Calculated properties

When Mn3AlC (space group No. 221) (-2.4% [110] uniaxial strain) is calculated with revPBE, the magnetic moment is 0.78 μ_B/atom. In the lab, unstrained Mn3AlC (Pm-3m) shows a saturation moment per atom of 0.726 μB (powder, 77 K, Faraday balance).
We ran EAM (force field) on D0a Cu3Al (-2% (001) biaxial strain) (remark: doubtful: it relaxed to a cell whose proportions differ from the given one's by over 8%) and found that its strain energy is 8.707 meV/atom and its mean in-plane stress σ_∥ (positive = tensile) is -5.961 GPa.
When Pb2TiNbO6 (space group P4/mmm) is calculated with BLYP, the DOS within ~0.2 eV of E_F is 0.272 states/eV per atom.
When ordered Sn0.25Ge0.25Si0.5O2 (space group No. 6) (+0.75% (001) biaxial strain) is calculated with DFT-PBEsol, the CBM effective mass is 0.32 m_0.
We ran PBE+D3(BJ) on MoSSe (space group No. 187) and found that its frequency of the lowest Γ-point optical mode (negative values denote imaginary frequencies) is 34.07 cm^-1.
When CdGa2SnO6 (space group P-3m1) (+1% biaxial strain in the (0001) plane) is calculated with PBE+D3(BJ), the strain energy is 1.179 meV/atom and the mean in-plane stress σ_∥ (positive = tensile) is 1.284 GPa.
When AgScTe2 (space group P-4m2) (at 1 GPa) is calculated with DFT-HSE06, the calculated lowest direct bandgap is 2.627 eV.
We ran WC on TiO2 (space group No. 137) (remark: doubtful) and found that its direction-averaged hole mass m_h (harmonic mean) is 1.199 m_0. Measurements on TiO2 (anatase, I41/amd) find a hole mass of 0.8 m_e.
When ordered CdS0.75Se0.25 (space group No. 156) is calculated with DFT-PBEsol (remark: without LO-TO splitting), the highest phonon wavenumber at q = 0 (without LO–TO splitting) is 292 cm^-1.
When ordered KCl0.5Br0.5 (space group No. 123) is calculated with DFT-PBE, the ε(0) is 6.1.
We ran DFT-PBEsol on In2BN2As (space group Imm2) and found that its DOS within ~0.2 eV of E_F is 0.025 states/eV per atom.
When NbSiC2 (space group No. 186) is calculated with DFT-PBE, the DOS within ~0.4 eV of E_F is 0.411 states/eV per atom.
We ran HSE06@PBE on KH2PO3Te (space group Cm) (-1.2% uniaxial strain along [010]) and found that its calculated lowest direct bandgap is 4.140 eV.
When ordered In0.5Ga0.5As0.5Sb0.5 (space group No. 160) (at 4 GPa) is calculated with DFT-PBE, the frequency of the lowest Γ-point optical mode (negative values denote imaginary frequencies) is 37.39 cm^-1.
When ordered K0.5Li0.5HS (space group No. 115) is calculated with GW (G0W0@LDA), the calculated lowest direct bandgap is 5.047 eV.
When Heusler FeCo2In (-1% [111] uniaxial strain) is calculated with DFT-PBE (remark: doubtful), the DOS within ~0.2 eV of E_F is 0.337 states/eV per atom and the spin polarisation in the vicinity of the Fermi level is 21.35 %.
When HfPtS4 (space group P2/m) (+2% uniaxial strain along [100]) is calculated with PBE+D3(BJ), the frequency of the lowest Γ-point optical mode (negative values denote imaginary frequencies) is -84.21 cm^-1.
When tetradymite-type Sb2SeTe2 (space group No. 166) ([11-20]–[0001] shear strain: +0.75%) is calculated with SevenNet-l3i5+D3(BJ) (machine-learned potential), the strain energy is 0.120 meV/atom and the shear stress component is 0.172 GPa.
When NbBiO5 (space group No. 9) is calculated with DFT-PBE, the direction-averaged hole mass m_h (harmonic mean) is 2.289 m_0.
We ran DFT-PBE on cubic Cs3Sb (+2.4% biaxial strain parallel to (110), zero out-of-plane strain) (remark: without LO-TO splitting) and found that its highest phonon wavenumber at q = 0 (without LO–TO splitting) is 63 cm^-1.
We ran SCAN on Fe2GeO (space group No. 65) and found that its magnetic moment is 1.42 μ_B/atom.
We ran DFT-PBE on CaRuO2S (space group P4/mmm) and found that its a is 3.872 angstrom, its cell parameter along the c axis is 5.036 angstrom, its density ρ is 4.514 g cm⁻³ and its nearest-neighbor distance averaged over all atoms is 2.213 angstrom.
We ran DFT-PBE on ordered Zr0.5Ti0.5O2 (space group No. 65) (-1% (001) biaxial strain) (remark: doubtful) and found that its CBM effective mass is 0.97 m_0.
When a 2D sheet of TiPtS3Se is calculated with DFT (LDA) (remark: doubtful), the valence band maximum below the vacuum level is 6.09 eV.
We ran DFT-PBEsol on ordered Hg0.25Zn0.75S (space group No. 6) (remark: doubtful) and found that its mean electronic dielectric constant ε_∞ is 6.888 and its static refractive index n(0) averaged over directions is 2.625.
We ran DFT (LDA) on ordered AlAs0.5Sb0.5 (space group No. 115) and found that its C13 is 48.96 GPa, its C33 is 96.70 GPa, its C44 is 44.59 GPa, its ν_H is 0.272, its Vickers hardness (empirical model) is 5.278 GPa and its v_L (polycrystal) is 5.206 km/s.
When cubic GaSb (at 3 GPa) is calculated with DFT-PBEsol, the CBM effective mass is 0.02 m_0. Experiment gives GaSb (cubic (Td), F-43m) at ambient pressure an electron mass of 0.042 m_e (single crystal).
When LiTiO2 (space group No. 166) is calculated with r2SCAN+rVV10, the DOS within ~0.2 eV of E_F is 0.525 states/eV per atom and the average band velocity magnitude at E_F is 2.904 10⁵ m/s.
When AlB5P6 (space group No. 8) is calculated with AM05 (remark: doubtful: it includes the strain energy of another functional's geometry), the E_f is -0.29 eV/atom.
We ran PET-OMAD-S (machine-learned potential) on Ti4Al2CN (space group No. 164) (-1.2% (10-10) biaxial strain) and found that its average volume per atom is 13.0 Å^3/atom.
We ran PET-MAD-S 1.6 (machine-learned potential) on ordered CdS0.75Te0.25 (space group No. 8) and found that its frequency of the lowest Γ-point optical mode (negative values denote imaginary frequencies) is 29.73 cm^-1.
We ran PET-OMat-S (machine-learned potential) on CaF2 (space group Pnma) and found that its average volume per atom is 13.0 Å^3/atom. Experimentally, CaF2 (Fm-3m) has a volume of 13.59 Å³/atom (diffraction).